| formula | symmetry | system | theory | remark | result | experiment |
|---|---|---|---|---|---|---|
| Ta5Hf3 | P4/mmm | - | LDA | - | density of states N(E) averaged over approximately E_F ± 0.2 eV 1.448 states/eV per atom | - |
| NbNi2Fe | P4/mmm | - | GGA-PBEsol | - | theoretical E_gap 0.00 eV | - |
| NbSnPtS6 | P3m1 | at 1 GPa | r²SCAN+rVV10 | - | V/N 20.0 Å^3/atom | - |
| Mg3Hg2Se5 | I-4m2 | - | GGA-PBEsol | - | m_h* (harmonic average over directions) 0.268 m_e | - |
| CsCl-type SrTe | Pm-3m | - | GGA-PBEsol | - | m_e* 0.36 m_e | - |
| Ag3Cu3Pt | Cmcm | +1% biaxial strain in the (100) plane | optPBE-vdW | - | density of states N(E) averaged over approximately E_F ± 0.4 eV 0.314 states/eV per atom; total energy per atom referenced to zero strain 1.425 meV/atom; mean biaxial stress (tension positive) 1.365 GPa | - |
| TiMnAu6 | P4/mmm | - | BEEF-vdW | - | density of states N(E) averaged over approximately E_F ± 0.2 eV 0.795 states/eV per atom; spin polarization near the Fermi level 11.70 %; maximum local spin moment 4.235 Bohr magnetons | - |
| LaNi2SiN | Cmcm | - | PBEsol+DMFT | - | largest long-lived d-shell local moment in the paramagnetic state 0.037 Bohr magnetons; instantaneous d-shell moment (maximum over sites) 0.965 Bohr magnetons; quasiparticle mass enhancement 1/Z 1.163 | - |
| Co3Fe5 | Pmm2 | - | SevenNet-0 (machine-learned potential) | doubtful: it relaxed to a cell whose proportions differ from the given one's by over 8% | V/N 10.4 Å^3/atom | - |
| GaIn4As2Sb3 | I-4m2 | +3% uniaxial strain along [100], other dimensions held | r²SCAN | - | total energy per atom referenced to zero strain 7.236 meV/atom; uniaxial stress σ (positive in tension) 2.464 GPa | - |
| Ti2WAl2 | C2/m | - | HSE | - | lowest optical-branch frequency at the BZ center (negative for an imaginary mode) 148.4 cm^-1 | - |
| Mg2ZnHgSSe3 | Pm | at 2 GPa | optB88-vdW | - | m_h* (harmonic average over directions) 0.309 m_e | - |
| Ti2C | P-3m1 | - | r²SCAN | - | D_calc 4.491 g/cc; mean nearest-neighbour distance 2.113 angstrom; cell parameter a 3.059 angstrom; length of lattice vector c 4.915 angstrom; average Ti-site bond length (3 nearest neighbors) 2.113 angstrom | - |
| Fe2Si8As3P5 | P1 | P1 order with 47% unlike pairs | HSE | - | theoretical E_gap 1.78 eV | - |
| Mo4SSe3Te4 | Cm | at 6 GPa | r²SCAN+rVV10 | - | cell parameter a 26.41 angstrom; unit cell dimension b 3.340 angstrom; length of lattice vector c 5.776 angstrom; D_calc 7.770 g/cc; mean nearest-neighbour distance 2.540 angstrom; minimum first-shell coordination distance d_min of S 2.388 angstrom | - |
| Ru2Co4Cu | R3m | - | r²SCAN | doubtful: it includes the strain energy of another functional's geometry | enthalpy of formation 0.19 eV per atom | - |
| VAu2 | C2/m | - | OFR2 | - | density of states N(E) averaged over approximately E_F ± 0.4 eV 0.832 states/eV per atom | - |
| alpha-O | C2/m | +2% uniaxial strain along [010] | r²SCAN+rVV10 | - | maximum local spin moment 0.830 Bohr magnetons | - |
| La3FeIn | Pm-3m | - | GGA-PBEsol | - | density of states N(E) averaged over approximately E_F ± 0.2 eV 0.822 states/eV per atom | - |
| Zr2RuSi2 | Immm | - | PET-OMat-S (machine-learned potential) | without LO-TO splitting | top zone-centre optical mode 422 cm^-1 | - |
| MnNi7 | Fm-3m | at 4 GPa | LDA | - | theoretical E_gap 0.00 eV | - |
| FeNiAl2 | P4/mmm | - | SevenNet-0 (machine-learned potential) | - | C44 104.7 GPa; Hill-averaged Poisson ratio 0.348; v_L (polycrystal) 7.343 km s⁻¹; transverse acoustic velocity v_T in polycrystalline form 3.546 km s⁻¹; θ_D^el 520.4 K | - |
| Zr2ScFe2Cu | I4mm | +3.6% biaxial strain in the (110) plane | r²SCAN | - | V/N 16.9 Å^3/atom | - |
| Y2AuZn | Fm-3m | - | BLYP | - | K_0 68 GPa | - |
| HgZn4S2Te3 | Cm | - | Stillinger-Weber (force field) | - | lowest optical-branch frequency at the BZ center (negative for an imaginary mode) 60.01 cm^-1 | - |
| SrCoPdO6 | P312 | - | PET-OMat-S (machine-learned potential) | - | lowest optical-branch frequency at the BZ center (negative for an imaginary mode) 111.1 cm^-1 | - |
| Fe6PtPdAg2 | P4mm | on the lattice of Fe6PtPdNi2 | r²SCAN | doubtful | spin polarization near the Fermi level -54.71 % | - |
| orthorhombic bismuth sulfide | - | -1.5% biaxial strain in the (100) plane | PET-OMAD-S+D3(BJ) (machine-learned potential) | - | V/N 22.5 Å^3/atom | unstrained Bi2S3 (Pnma): volume = 24.91 Å³/atom (diffraction) |
| In4Al2N3Sb3 | P3m1 | - | rev-vdW-DF2 | - | density of states N(E) averaged over approximately E_F ± 0.4 eV 0.366 states/eV per atom | - |
| FeIr3 | Pm-3m | +1.6% uniaxial strain along [001] | BEEF-vdW | - | magnetic moment 0.00 μB per atom | - |
| Sn4Se3Te | Cmmm | - | r²SCAN | - | d_max from Se to its first coordination shell 3.055 angstrom | - |
| CuH | P63mc | +1.2% biaxial strain in the (0001) plane | PBEsol+D3 | - | m_h* (harmonic average over directions) 0.439 m_e | - |